Compound  Space group  Theory  Mean atomic volume [Å3/atom]  lab value
AlCuAcSi2  I4mm, tetragonal  DFT (r2SCAN)  19.5  -
HgPtBa  P4/nmm, tetragonal  DFT (r2SCAN)  27.7  -
ZnYRbSe3  Cmcm, orthorhombic  DFT (r2SCAN)  28.9  -
CuCoHf2Ge2  P3m1, trigonal  DFT (r2SCAN)  15.7  -
Na2BH6N  Pmma, orthorhombic  DFT (r2SCAN)  10.1  -
ZrSnS3  Pnma  r2SCAN+rVV10  24.0  volume 23.63 Å³/atom (295 K, diffraction)
LuPS  Pnma  DFT (r2SCAN)  18.4  -
Sr3CdF8  Pm-3m  r2SCAN+rVV10  15.1  -
AlInBaTe4  P4/nbm, tetragonal  r2SCAN+rVV10  35.7  -
Fe2AsS3  Pm, monoclinic  DFT (r2SCAN)  14.2  -
Ru2MoHfP2  P21/m, monoclinic  DFT-PBEsol  14.0  -
Ga5Rh4  C2/m, monoclinic  DFT (r2SCAN)  14.5  -
YOBr  P4/nmm, tetragonal  r2SCAN+rVV10  20.1  -
Au3CsS2  P-3m1, trigonal  r2SCAN+rVV10  28.0  volume 28.11 Å³/atom (diffraction)
InTl3Cl4  Pm-3m, cubic  r2SCAN+rVV10  32.0  -
W2La3N6  I4/mmm, tetragonal  DFT (r2SCAN)  14.6  -
BiAgTe2  R-3m, rhombohedral  r2SCAN+rVV10  29.0  BiAgTe2 (P-3m1): volume 29.89 Å³/atom (diffraction)
YPI  C2/m  r2SCAN+rVV10  31.4  -
GaZnLa  P63/mmc, hexagonal  DFT-PBEsol  22.4  -
rock-salt HgTe  Fm-3m  DFT-PBE  29.0  HgTe (F-43m): volume 33.70 Å³/atom (diffraction)
L12 ScPt3  Pm-3m  DFT-PBE  16.1  volume 15.45 Å³/atom (diffraction)
LiTa2O6  Cmmm  DFT (r2SCAN)  12.1  -
BaCN2  R-3m, rhombohedral  r2SCAN+rVV10  20.2  -
BaAlO4B  Pccn, orthorhombic  DFT (r2SCAN)  15.2  -
Al2NaF7  Imma, orthorhombic  DFT (r2SCAN)  12.0  -
SnRbBrCl2  Pnma, orthorhombic  r2SCAN+rVV10  30.3  -
SnZnPb3Ge4O14  C2, monoclinic  DFT (r2SCAN)  14.1  -
GaAcGe  P-6m2, hexagonal  DFT (r2SCAN)  25.5  -
Pt6Gd2H  R3m, rhombohedral  DFT (r2SCAN)  16.0  -
Ni4LaSr  F-43m, cubic  r2SCAN+rVV10  16.1  -
CdNiTb  Cmcm, orthorhombic  DFT (r2SCAN)  20.1  -
Zr2Cs2O5  C2/m, monoclinic  DFT (r2SCAN)  20.7  -